{"formula": "Ba2TbNbO6", "sg": "No. 87", "xc": "HSEsol", "ε_inf": 4.28}
{"formula": "LiSrBO3", "sg": "No. 14", "xc": "DFT-r2SCAN", "heat of formation [eV per atom]": -2.86}
{"formula": "rock-salt LaS", "xc": "optB86b-vdW", "isotropic shear modulus [GPa]": 41.3, "isotropic Young's modulus [GPa]": 107, "effective isotropic Poisson ratio": 0.294, "elastic stiffness coefficient c11 [GPa]": 213, "elastic stiffness coefficient c12 [GPa]": 23.4, "elastic stiffness coefficient c13 [GPa]": 23.4}
{"formula": "fcc Cs", "xc": "vdW-DF-cx", "a-axis lattice constant [Å]": 7.619}
{"formula": "CsErZnTe3", "sg": "No. 63", "measured": "a = 4.36, b = 16.706, c = 11.534 Å (153 K, diffraction, on the paper's own axes)", "xc": "BEEF-vdW", "a-axis lattice constant [Å]": 4.448, "unit cell dimension b [Å]": 17.388, "unit-cell edge length c [Å]": 11.742}
{"formula": "thortveitite-type Mn2P2O7", "measured": "volume 11.45 Å³/atom (diffraction)", "xc": "r2SCAN+D4", "volume per atom [A^3/atom]": 11.4}
{"formula": "Be4B", "sg": "No. 129", "measured": "formation enthalpy -18.8 kcal/mol (298 K)", "xc": "SCAN", "heat of formation [eV per atom]": -0.01}
{"formula": "EuCdGeS4", "sg": "Ama2", "xc": "BLYP", "a-axis lattice constant [Å]": 10.603, "unit cell dimension b [Å]": 10.542, "unit-cell edge length c [Å]": 6.626}